rhombohedral ordered GeTe0.5Se0.5 [R3m, No. 160], temperature: 300 / r²SCAN+rVV10 / phonon thermal conductivity κph in the direction where it is highest, from the Boltzmann equation with r2SCAN at 300 K 2.87 W m⁻¹ K⁻¹ / average lattice thermal conductivity κL at 300 K without isotope scattering (Boltzmann transport equation, r2SCAN) 2.41 W m⁻¹ K⁻¹ / four-phonon contribution to the total scattering rate of heat-carrying phonons at 300 K (BTE, r2SCAN) 11.0 % / phonon mean-free-path at a normalised accumulated thermal conductivity of 0.5 at 300 K (Peierls–Boltzmann equation, r²SCAN) 9.6 nm / κL along a at 300 K (BTE, r2SCAN) 2.87 W m⁻¹ K⁻¹ / lattice thermal cond. κ_latt ∥ b (T = 300 K, r2SCAN, Boltzmann eq.) 2.87 W m⁻¹ K⁻¹; vs observed: GeTe0.5Se0.5 (alloy, R3m): thermal conductivity = 1 W/(m K) (300 K, less the electrons' part)
cubic Al3CuNb2 (110) surface [P4332, No. 212] / r²SCAN / surface formation energy 2.34 J m-2
monoclinic Sb3AsTe2 [C2/c, No. 15] / r²SCAN+rVV10, for the best-conducting or the mean polarisation / lowest plasmon energy for the most conductive or the average polarisation 5.54 eV
MgCd2Se3 [Cmc21] / HSE06 / mean atomic volume 28.1 Å³/atom
cubic ZnSc3N [Pm-3m, No. 221] / r²SCAN / computed band gap Eg 0.00 eV
HoRu2B2 [Fddd], (010) surface / r²SCAN / surface formation energy 2.17 J m-2
YSc2O4 [Cmcm] / r²SCAN / resistivity ρ at 300 K 56.9 micro-ohm cm
M-Ta3LiO8 / Boltzmann equation in the hybrid HSE06 / fractional contribution of the wave-like channel to κph at T = 300 K (BTE, HSE06 force constants) 19.92 % / HSE06 anisotropy ratio (max/min) of the lattice thermal conductivity at 300 K 1.37 / HSE06 lattice thermal conductivity along the least conductive direction at 300 K 2.45 W m⁻¹ K⁻¹ / mean fractional phonon linewidth ⟨Γ/ω⟩ at T = 300 K from HSE06 4.2 % / average lattice thermal conductivity at 300 K from the Boltzmann transport equation (HSE06) 2.76 W m⁻¹ K⁻¹
tetragonal In2GeTe [I-42d, No. 122] / r²SCAN / phonon thermal conductivity κph in the direction where it is highest, from the Boltzmann equation with r2SCAN at 300 K 5.71 W m⁻¹ K⁻¹
TiW3P4 [Pm], (101) surface / PBEsol / surface formation energy 1.86 J m-2
orthorhombic SrSCl [Immm, No. 71] / r²SCAN+rVV10 / ΔEf -2.28 eV per atom
CaPo [Fm-3m] / DD-RSH-CAM with spin-orbit coupling / computed band gap Eg 1.62 eV
wurtz-stannite SnCdLi2S4 / DD-RSH-CAM with spin-orbit coupling / computed Eg^dir − Eg (DD-RSH-CAM) 0.00 eV
alpha-MoSi2 [I4/mmm] / r²SCAN+rVV10, for the best-conducting or the mean polarisation (remark: above a zero of ε1 at 0.50 eV that is too damped to count) / lowest plasmon energy for the most conductive or the average polarisation 21.87 eV
tetragonal AgRb5I4 [I4/mmm, No. 139] / phonons at Γ and the response to a field (r²SCAN+rVV10) / relative permittivity εr (static, AMSET input) 5.1 / polar phonon effective energy ħω_eff 12 meV
Ba2SnTe3 [C2/m] / r²SCAN+rVV10 / computed band gap Eg 1.88 eV
monoclinic mercury(II) arsenate (Hg3(AsO4)2) [P21/c, No. 14] / Meep, on r²SCAN with the gap of HSE06 / wire grid polarizer contrast ratio at 193 nm 18.0 dB / wire grid polarizer transmission (193 nm) 39 %
orthorhombic CeBa3S7 [Imm2, No. 44] / r²SCAN+rVV10 / density 4.25 g/cm3 / decomposition energy (negative if stable) 6 meV/atom / atomisation energy per atom 4.93 eV per atom
monoclinic Ba2RbP5O15 [Pc, No. 7] / r²SCAN+rVV10 / net spin moment 0.00 μB per atom
4H-zinc(II) sulfide / r²SCAN+rVV10 / G 35 GPa / Young modulus 92 GPa; vs observed: ZnS (cubic, F-43m): shear modulus = 31.5 GPa; ZnS (phase not stated): Young's modulus = 75 GPa (polycrystal, CVD)
rhombohedral CaSr8Ba4 [R-3m, No. 166] / LDA / B0 13 GPa
rhombohedral Mg2BaLi2Ge2 [R-3m, No. 166] / r²SCAN+rVV10, with independent particles / imaginary part of the film's refractive index at 248 nm 2.64 / film refractive index at 248 nm 1.24
hexagonal Hf5Ge3 [P63/mcm, No. 193] / r²SCAN / density 12.15 g/cm3 / decomposition energy (negative if stable) 8 meV/atom / atomisation energy per atom 6.17 eV per atom / density of states at the Fermi level 0.37 per eV per atom
monoclinic FeCaTeO6 [C2, No. 5] / Boltzmann equation in r²SCAN / relative coherence contribution to the lattice thermal conductivity at 300 K (BTE, r2SCAN) 2.96 % / mean fractional phonon linewidth ⟨Γ/ω⟩ at T = 300 K from r²SCAN 1.5 %
orthorhombic W3Ta [Immm, No. 71] / r²SCAN+rVV10, from the optical spectrum / intraband plasma frequency 6.67 eV
monoclinic Zr3Hf2N4 [C2/m, No. 12] / r²SCAN / B0 228 GPa
tetragonal ZnCdHg2S4 [I-42m, No. 121] / r²SCAN / B0 64 GPa
cubic RhCaP (100) surface [P213, No. 198] / r²SCAN / surface formation energy 1.30 J m-2
triclinic Li2Cs2GeO4 (101) surface [P-1, No. 2] / r²SCAN / valence band maximum below the vacuum level 3.80 eV
tetragonal Fe2GdSi2 [I4/mmm, No. 139] / r²SCAN / site magnetic moment (max.) 7.08 μB / μ0M 1.79 T / absolute DOS spin polarization at EF 22 % / FM stabilisation energy against the most favourable competing order 11 meV per magnetic atom
HfSnO4 [Cmmm] / HSE06 / computed lowest direct bandgap 4.12 eV
tetragonal BeCdSe2 [I-42d, No. 122], temperature: 300 / r²SCAN / phonon thermal conductivity κph in the direction where it is highest, from the Boltzmann equation with r2SCAN at 300 K 7.59 W m⁻¹ K⁻¹ / average lattice thermal conductivity κL at 300 K without isotope scattering (Boltzmann transport equation, r2SCAN) 7.36 W m⁻¹ K⁻¹ / four-phonon contribution to the total scattering rate of heat-carrying phonons at 300 K (BTE, r2SCAN) 11.0 % / phonon mean-free-path at a normalised accumulated thermal conductivity of 0.5 at 300 K (Peierls–Boltzmann equation, r²SCAN) 161.8 nm / κL along a at 300 K (BTE, r2SCAN) 7.59 W m⁻¹ K⁻¹ / lattice thermal cond. κ_latt ∥ b (T = 300 K, r2SCAN, Boltzmann eq.) 7.59 W m⁻¹ K⁻¹